r²SCAN run on L12 Sn3La finished: average volume per atom = 27.7 Å³/atom; vs experiment: volume = 27.34 Å³/atom (diffraction)
r²SCAN run on Na3BiSb2Se6 in P-1 finished: average volume per atom = 27.0 Å³/atom
r2SCAN+rVV10 run on Ta7Cu3O19 in P63/m finished: average volume per atom = 11.6 Å³/atom
r2SCAN+rVV10 run on Cs2RbAg2GaS4 in P21/c finished: average volume per atom = 31.7 Å³/atom
r²SCAN run on MgGe2O5 in Pnma finished: average volume per atom = 11.9 Å³/atom
r²SCAN run on AuZn2InSb8 in P21 finished: average volume per atom = 32.8 Å³/atom
r²SCAN run on Mo4W4V in Fmmm finished: average volume per atom = 15.5 Å³/atom
r²SCAN run on ZnFe2 in Immm finished: average volume per atom = 12.3 Å³/atom
r2SCAN+U run on GaMoO3 in P63/mmc finished: average volume per atom = 11.2 Å³/atom
r²SCAN run on NbOF3 in P212121 finished: average volume per atom = 13.3 Å³/atom
rev-vdW-DF2 run on Sb7Te13 in P-3m1 finished: average volume per atom = 32.6 Å³/atom
r2SCAN+rVV10 run on BaPr5P4 in R-3m finished: average volume per atom = 31.8 Å³/atom
HSE run on MoPb3O6 in C2/c finished: average volume per atom = 18.4 Å³/atom
r2SCAN+rVV10 run on BiGe2O6 in P-31m, spin-restricted finished: average volume per atom = 11.3 Å³/atom
r²SCAN run on Al2Fe3B2 in Cmmm finished: average volume per atom = 10.0 Å³/atom
HSEsol run on perovskite InBiO3 in Pna21 finished: average volume per atom = 13.7 Å³/atom; vs experiment: volume = 13.99 Å³/atom (diffraction)
r2SCAN+rVV10 run on Au8Hg3PbO16 in P-4 finished: average volume per atom = 13.2 Å³/atom
r2SCAN+rVV10 run on Ga7InLi8Te16 in P1 finished: average volume per atom = 30.0 Å³/atom
r²SCAN run on Ti2ON in R-3m finished: average volume per atom = 9.7 Å³/atom
r²SCAN run on Ni8Mg3Dy in R3m finished: average volume per atom = 13.3 Å³/atom
r²SCAN run on MoAl2N4 in I-42d finished: average volume per atom = 11.8 Å³/atom
r2SCAN+rVV10 run on Ag8Nb9S17F in P63mc finished: average volume per atom = 19.2 Å³/atom
HSE run on GaLuO3 in P63cm finished: average volume per atom = 11.9 Å³/atom
r2SCAN+U run on Cr3Fe2O12 in R-3 finished: average volume per atom = 15.1 Å³/atom
r²SCAN run on K5Te in Pmmn finished: average volume per atom = 63.2 Å³/atom
r²SCAN run on PdBr2 in Pnnm finished: average volume per atom = 29.6 Å³/atom; vs experiment: PdBr2 (C2/c): volume = 27.39 Å³/atom (diffraction)
r²SCAN run on SnBeRuTi in F-43m finished: average volume per atom = 14.7 Å³/atom
r²SCAN run on Ba2Pd in R-3m finished: average volume per atom = 46.4 Å³/atom
r²SCAN run on ZrSc3Se4 in Pm-3m finished: average volume per atom = 20.4 Å³/atom
r2SCANh run on Al3Ga2P3Se3 in Pmc21 finished: average volume per atom = 22.5 Å³/atom
GGA-PBEsol run on AlTc3Mo2W in P4/mmm finished: average volume per atom = 14.6 Å³/atom
r2SCAN+rVV10 run on HgMgSb4 in F222 finished: average volume per atom = 31.3 Å³/atom